Benchmark for IrCuB (Fdd2)

Volume
- calculated, PBEsol: 11.49 Å³/atom
- calculated, r²SCAN: 11.69 Å³/atom
- calculated, PBE: 11.91 Å³/atom
- calculated, PET-MAD-S 1.6 (machine-learned potential): 11.68 Å³/atom
- lab: 11.74 Å³/atom (diffraction)